[LDA] CrTiC₂ (space group R-3m), (11-20)-oriented surface, 5.9 Å thick layer (remark: doubtful: it includes the strain energy of another functional's geometry): surface formation energy = 3.42 J/m2
[HSE06@PBE] Zn₃STe₂ (space group P3m1), (11-20)-oriented surface, 4.1 Å thick layer: E_vac − E_CBM = 2.70 eV
[SevenNet-0 (machine-learned potential)] zincblende BP: Hill-averaged shear modulus GH = 69.33 GPa, E_VRH = 184.9 GPa, elastic stiffness constant C11 = 248.4 GPa, elastic stiffness constant C12 = 153.0 GPa, elastic stiffness constant C44 = 89.09 GPa, polycrystalline Poisson's ratio ν (Hill average) = 0.333 [observed: shear modulus 136 GPa, Young's modulus 362 GPa (polycrystal, nanoindentation), C11 354 GPa (single crystal, picosecond interferometry at room temperature), C12 100 GPa (293 K), C44 160 GPa (zincblende, 298 K, Brillouin scattering), Poisson's ratio 0.19]
[HSE06] Sn₂Rb₂O₃ (space group R-3m), neutral Sn vacancy (VSn), 28-site supercell: calculated largest energy gap near the Fermi level = 2.518 eV, calculated E_LUMO − E_HOMO = 0.203 eV, net spin magnetic moment per cell = 0.000 Bohr magnetons, maximum local spin moment = 0.000 Bohr magnetons
[PBE+D3(BJ)] HfSSe (space group P2₁/m), neutral Se-on-S antisite defect (SeS), 24-atom supercell, referenced to the pure elements: ΔEf = 0.56 eV
[LDA] AlInAsSb (space group R3m), (11-20)-oriented surface, 5.8 Å thick layer (remark: doubtful: the cell's symmetry or starting geometry may have kept it from a lower structure): calculated E_gap = 0.00 eV
[PBE] CaAl2Si2 (space group P-3m1), (11-20) surface, 4.1 Å film: E_vac − E_CBM = 3.40 eV
[LDA] Au, (111) surface slab, thickness of about 12 Å, with substitution of the outermost Au by Fe: total magnetic moment per atom = 1.17 μB per atom
[PBE] AlSb, (100) surface slab, thickness ≈ 14 Å: work function φ = 4.07 eV
[HSEsol] Ge3Si (space group Cm), neutral Si vacancy (site 1 of 3), 36-atom cell (remark: doubtful): net spin magnetic moment per cell = 0.000 Bohr magnetons
[vdW-DF-C09] Au₃Li, (111) surface slab, thickness of about 9 Å, with substitution of the outermost Au by Hg: average DOS within approximately ±0.2 eV of the Fermi level = 0.180 states/eV per atom
[HSE03] Ge₄CoSi₁₁ (space group Cm), dopants on nearby sites (remark: doubtful): net spin magnetic moment per cell = 2.001 Bohr magnetons
[PET-OMAD-S+D3(BJ) (machine-learned potential)] Al₃NPAs (space group P3m1): Hill-averaged shear modulus GH = 37.22 GPa, E_VRH = 99.09 GPa, elastic stiffness constant C11 = 138.1 GPa, elastic stiffness constant C12 = 71.78 GPa, elastic stiffness constant C13 = 65.08 GPa, elastic stiffness constant C33 = 212.5 GPa
[HSE06@PBE] rutile SnO₂ (space group P4₂/mnm), (001)-oriented surface, 4.8 Å thick layer: E_vac − E_CBM = 5.60 eV [observed: SnO2 (P42/mnm): electron affinity 4.8 eV]
[LDA] MoTaC₂ (space group P-6m2), (11-20)-oriented surface, 5.9 Å thick layer: work function φ = 4.42 eV
[LDA] GeSb₂Se₂Te₂ (space group R3m), two-dimensional structure, 1-layer-thick film (remark: doubtful): ionization potential (IP) = 5.85 eV